HSE06+D3 gives WTeSe in Pnma (spin-restricted) a calculated band gap of 0.00 eV.

r2SCAN+rVV10 gives NbON in Pbca a calculated band gap of 1.93 eV. Measurements on NbON (P21/c) find a band gap of 2.1 eV (film).

r2SCAN meta-GGA predicts that SrIrO3 in R-3 has a calculated band gap of 0.00 eV. In experiments on SrIrO3 (Pnma), the band gap is 0 eV (a metal, no gap).

HSE06 hybrid DFT predicts that Ce2CdN2Se2 in P42/nmc has a calculated band gap of 1.91 eV.

HSE06 hybrid DFT predicts that In2AlSb3 in I-4m2 has a calculated band gap of 0.93 eV.

HSE06+D3 gives NaAlGe3 in Pnma a calculated band gap of 0.00 eV.

HSEsol predicts that LiCuGe2Te3 in Cm has a calculated band gap of 1.20 eV.

HSE06 hybrid DFT gives LaCrOS2 in Pnma a calculated band gap of 2.05 eV.

HSE06 hybrid DFT gives BeSeO4 in P3121 a calculated band gap of 6.27 eV.

HSE06 hybrid DFT gives BaSnV2O7 in Pc a calculated band gap of 3.33 eV.

HSE06 hybrid DFT predicts that PbZnO2 in Pnma has a calculated band gap of 2.83 eV.

r2SCAN+rVV10 gives Y4Se3S in R-3m a calculated band gap of 0.00 eV.

HSE06 hybrid DFT gives Tm2O2(O2) in C2/m (remark: 4f levels left out) a calculated band gap of 5.95 eV.

HSE06 hybrid DFT predicts that Ca2AuP in P21/m has a calculated band gap of 0.84 eV.

r2SCAN+rVV10 predicts that Nb3Sb2Te5 in I-43m has a calculated band gap of 1.05 eV.

HSE06 hybrid DFT gives Be2B3N7 in P-62m a calculated band gap of 2.23 eV.